{"formula": "IrB", "sg": "Cmcm", "case": "+3% biaxial strain in the (010) plane", "xc": "HSE06", "density of electronic states g(E) within roughly 0.2 eV on either side of the Fermi level [states/eV per atom]": 0.068, "E_strained − E_unstrained [meV atom⁻¹]": 38.02, "average in-plane normal stress (+ tensile, − compressive) [GPa]": 17.32}
{"formula": "Ca8Te3SeF8", "sg": "C2/m", "case": "with the lattice vectors of Ca8Te3SeH8", "xc": "HSE12s", "calculated minimum direct band gap [eV]": 2.547}
{"formula": "Sc4PtNi2Al", "sg": "R-3m", "case": "(0001) in-plane biaxial strain of -1.5%", "xc": "HSE06", "density of electronic states g(E) within roughly 0.2 eV on either side of the Fermi level [states/eV per atom]": 0.495, "E_strained − E_unstrained [meV atom⁻¹]": 4.859, "average in-plane normal stress (+ tensile, − compressive) [GPa]": -3.004}
{"formula": "Zr2MgN", "sg": "Cmcm", "xc": "MACE-MPA-0 (machine-learned potential)", "formation energy [eV atom⁻¹]": -0.87}
{"formula": "C18H8N4O2", "sg": "C2/m", "xc": "rVV10", "harmonic mean of the directional hole effective masses [mₑ]": 1.846}
{"formula": "TiRhCoGe", "sg": "R3m", "case": "(0001) in-plane biaxial strain of +1.6%", "xc": "HSE06", "calculated band gap [eV]": 0.85}
{"formula": "chromium disulfide (CrS2)", "sg": "C2/m", "case": "with the lattice vectors of TiS2", "xc": "PBEsol+DMFT", "largest paramagnetic-state d-shell local moment at long times [μB]": 2.414, "largest unscreened (instantaneous) d-shell local moment [μB]": 2.861}
{"formula": "C6H5IN2", "sg": "P-1", "xc": "MGGAC", "remark": "doubtful", "harmonic mean of the directional hole effective masses [mₑ]": 3.823}
{"formula": "BaSrRhH5", "sg": "Imm2", "case": "+1.2% strain applied along the [100] axis", "xc": "MS2", "average electron effective mass [mₑ]": 0.72}
{"formula": "Mo6Co7 μ phase", "xc": "r2SCAN", "density of electronic states g(E) within roughly 0.4 eV on either side of the Fermi level [states/eV per atom]": 1.064, "near-EF spin polarization [%]": -20.79, "highest spin magnetic moment among all atomic sites [μB]": 1.899}
{"formula": "Ti2VReS8", "sg": "Imm2", "xc": "rVV10", "formation energy [eV atom⁻¹]": -1.07}
{"formula": "MnFe2Al", "sg": "P4/mmm", "xc": "PBEsol", "density of electronic states g(E) within roughly 0.2 eV on either side of the Fermi level [states/eV per atom]": 0.858, "average electron speed at the Fermi level [10⁵ m/s]": 2.823, "near-EF spin polarization [%]": 10.52, "c11 [GPa]": 198.1, "c12 [GPa]": 200.0, "c13 [GPa]": 155.0}
{"formula": "Al5InP2As4", "sg": "P3m1", "case": "+2% strain applied along the [1-100] axis", "xc": "GFN1-xTB (tight binding)", "cell volume per atom [A^3/atom]": 22.4}
{"formula": "Ba2LaSbO6", "sg": "P4/mmm", "xc": "PBEsol", "cell volume per atom [A^3/atom]": 16.6}
{"formula": "ScMn2Al4", "sg": "I4/mmm", "case": "with the lattice vectors of ScMn2Ga4", "xc": "PBEsol", "c13 [GPa]": 37.04, "c33 [GPa]": 308.7, "c44 [GPa]": 70.16, "highest spin magnetic moment among all atomic sites [μB]": 1.927, "Hill-averaged Poisson ratio": 0.243, "speed of sound (longitudinal, polycrystalline) [km s⁻¹]": 7.338}
{"formula": "tetragonal lanthanum vanadate", "sg": "I41/amd", "case": "(001) in-plane biaxial strain of +1.5%", "measured": "unstrained LaVO4 (P21/c): volume 13.90 Å³/atom (293 K, diffraction)", "xc": "CHGNet 0.3.0 (machine-learned potential)", "cell volume per atom [A^3/atom]": 15.9}
{"formula": "Pt5IrGe3", "sg": "Amm2", "xc": "LDA", "calculated band gap [eV]": 0.00}
{"formula": "C20H18N4", "sg": "P-1", "xc": "HSE06+D3(BJ)", "remark": "doubtful: the cell isn't fully relaxed; without LO-TO splitting", "highest-frequency Γ mode without LO–TO splitting [cm⁻¹]": 3236}
{"formula": "barium molybdate (BaMoO4)", "sg": "I41/a", "case": "P = 16 GPa", "xc": "PBEsol", "cell volume per atom [A^3/atom]": 13.7}
{"formula": "LiAgAl2Sn2Se8", "sg": "Imm2", "case": "+1% strain applied along the [001] axis", "xc": "evGW0@PBEsol", "calculated band gap [eV]": 0.66}
{"formula": "In2ZnSiO4", "sg": "C2/m", "case": "(001) in-plane biaxial strain of +1.5%", "xc": "WC", "calculated band gap [eV]": 0.00}
{"formula": "HfZrPdS6", "sg": "P1", "case": "(010) in-plane biaxial strain of +1%", "xc": "SevenNet-l3i5+D3(BJ) (machine-learned potential)", "E_strained − E_unstrained [meV atom⁻¹]": 1.796, "average in-plane normal stress (+ tensile, − compressive) [GPa]": 1.389}
{"formula": "CuAl5Se8", "sg": "F-43m", "case": "with the lattice vectors of CuCr5Se8", "xc": "HSE06", "calculated minimum direct band gap [eV]": 1.918}
{"formula": "Fe2Cr3Se8", "sg": "R3m", "xc": "PBEsol", "ρ_calc [g/cc]": 5.853, "mean nearest-neighbour (NN) spacing [angstrom]": 2.370, "lattice parameter along the a axis [angstrom]": 7.162, "c-axis length [angstrom]": 17.23, "mean distance between the Se site and its first-shell neighbors [angstrom]": 2.438}
{"formula": "TiSi", "sg": "Pm-3m", "xc": "PBEsol", "cell volume per atom [A^3/atom]": 14.6}
{"formula": "Fe2Ni9Pb", "sg": "P4/mmm", "xc": "rVV10", "remark": "doubtful: the result may have an error that comes from the set-up or the analysis", "E_MAE (easy axis > 0) [meV atom⁻¹]": -0.007, "Ku [MJ/m³]": -0.090}
{"formula": "lithium nitrate (LiNO3)", "sg": "R-3c", "case": "+1.5% strain applied along the [1-100] axis", "xc": "PBEsol", "cell volume per atom [A^3/atom]": 9.5}
{"formula": "germane (GeH4)", "sg": "I-43m", "xc": "LDA", "median optical transition energy [eV]": 6.906}
{"formula": "HfTa2W8", "sg": "C2/m", "case": "ε = +1.5% along [001], all other strain components zero", "xc": "HSE06", "calculated band gap [eV]": 0.00}
{"formula": "Pb3Hg3S2Se4", "sg": "Cm", "xc": "SevenNet-l3i5 (machine-learned potential)", "formation energy [eV atom⁻¹]": -0.31}
{"formula": "In4Sb3Se", "sg": "Cmmm", "xc": "r2SCAN", "cell volume per atom [A^3/atom]": 27.4}
{"formula": "Sc4P3S", "sg": "Cmmm", "case": "(100) in-plane biaxial strain of +0.8%", "xc": "SevenNet-0 (machine-learned potential)", "cell volume per atom [A^3/atom]": 18.8}